DFT results

crystal & space group & case & method & result & expt. \\
\hline
Eu₂Pt₆Si & C2/m & - & PBEsol & ⟨d_NN⟩ (Eu site, 17-fold coordination) 3.247 Å & - \\
IrSbP & P21/c & +1.6% biaxial strain in the (001) plane & TASK & theoretical minimum direct energy gap 1.267 eV & - \\
ZrTiO4 & I41md & at 6 GPa & PBEsol & ΔV/V -2.651 % & - \\
tetragonal urea (CH₄N₂O) & - & at 2 GPa & MGGAC & harmonic mean of the directional hole effective masses 5.224 m_e & - \\
As₃Ga₄InP₂ & R3m & - & r²SCAN & atomic volume 23 Å3/atom & - \\
AlMo₂Nb₃ & P4/mmm & - & MACE-MPA-0 (machine-learned potential) & bulk modulus B 184 GPa & - \\
InGa3P2As2 & R3m & at 8 GPa & PET-OMAD-S (machine-learned potential) & Voigt–Reuss–Hill shear modulus 33.88 GPa; Young's modulus (Voigt–Reuss–Hill average) 91.48 GPa; elastic tensor component C11 152.2 GPa; elastic tensor component C12 78.07 GPa; elastic tensor component C13 69.10 GPa; elastic tensor component C33 178.3 GPa & - \\
Ta₄V₅ & I4/mmm & - & r²SCAN & formation enthalpy 0.0 eV/atom & - \\
Mg2Si & Pnma & - & MACE-MPA-0 (machine-learned potential) & atomic volume 20 Å3/atom & Mg2Si (Fm-3m): volume = 21.22 Å³/atom (diffraction) \\
gamma-TeO2 & P212121 & - & HSE06 & theoretical minimum direct energy gap 4.583 eV; median ħω of optical transitions 8.236 eV & TeO2 (alpha-TeO2 (paratellurite), P41212): smallest direct gap = 3.79 eV (powder, diffuse reflectance spectroscopy) \\
Pd2ScTe3 & P-3m1 & - & HSE06 & formation enthalpy -0.7 eV/atom & - \\
FeNi₃ & I4/mmm & - & LDA & net spin moment 1.1 μB/atom & FeNi3 (Pm-3m): saturation moment per atom = 1.183 μB (magnetic induction) \\